Benchmark for calcite (CaCO3)

### Volume
| source | value | notes |
|---|---|---|
| PET-OMAD-S (machine-learned potential) | 12.15 Å³/atom | calculated |
| r2SCAN+D4 | 12.15 Å³/atom | calculated |
| AM05 | 12.34 Å³/atom | calculated |
| B3LYP | 12.62 Å³/atom | calculated |
| PBE+D3(BJ) | 12.35 Å³/atom | calculated |
| LDA | 11.62 Å³/atom | calculated |
| HSE06 | 12.4 Å³/atom | calculated |
| PBEsol | 12.2 Å³/atom | calculated |
| r2SCAN | 12.26 Å³/atom | calculated |
| PBEsol+D3 | 12 Å³/atom | calculated |
| PW91 | 12.59 Å³/atom | calculated |
| PBE0 | 12.38 Å³/atom | calculated |
| PBE | 12.67 Å³/atom | calculated |
| PBEsol, at 300 K with vibrations, on the crystal relaxed again in that | 12.29 Å³/atom | calculated |
| expt. | 12.20 Å³/atom | diffraction |
| expt. | 12.23 Å³/atom | 298 K, diffraction |
| expt. | 12.14 Å³/atom | diffraction |
| expt. | 12.22 Å³/atom | diffraction |

### C44
| source | value | notes |
|---|---|---|
| vdW-DF-cx | 34.5 GPa | calculated |
| PBE | 31.5 GPa | calculated |
| PBEsol | 34.42 GPa | calculated |
| vdW-DF3-opt2 | 35.7 GPa | calculated |
| BEEF-vdW | 31 GPa | calculated |
| PBE0 | 34.9 GPa | calculated |
| r2SCAN | 35.9 GPa | calculated |
| revPBE+D3 | 33.6 GPa | calculated |
| LDA | 38.4 GPa | calculated |
| AM05 | 32.4 GPa | calculated |
| LAK | 37.5 GPa | calculated |
| HSE06 | 34.7 GPa | calculated |
| HSEsol | 37.1 GPa | calculated |
| RPBE | 27.7 GPa | calculated |
| expt. | 32.7 GPa | calcite, single crystal, 298 K |
| expt. | 33.5 GPa | calcite |

### Formation energy
| source | value | notes |
|---|---|---|
| HSE06 | -2.351 eV/atom | calculated |
| PBEsol | -2.36 eV/atom | calculated |
| PBE0 | -2.361 eV/atom | calculated |
| MS2 | -2.3 eV/atom | calculated |
| SCAN | -2.466 eV/atom | calculated |
| r2SCAN | -2.433 eV/atom | calculated |
| revPBE | -2.151 eV/atom | calculated |
| LDA | -2.593 eV/atom | calculated |
| PBEsol+D3 | -2.392 eV/atom | calculated |
| PBE | -2.308 eV/atom | calculated |
| BLYP | -2.384 eV/atom | calculated |
| optB86b-vdW | -2.415 eV/atom | calculated |
| RPBE | -2.148 eV/atom | calculated |
| rVV10 | -2.408 eV/atom | calculated |
| expt. | -1206.9 kJ/mol, or -2.5017 eV/atom | formation enthalpy, calcite |
| expt. | -1207 kJ/mol, or -2.502 eV/atom | formation enthalpy, trigonal |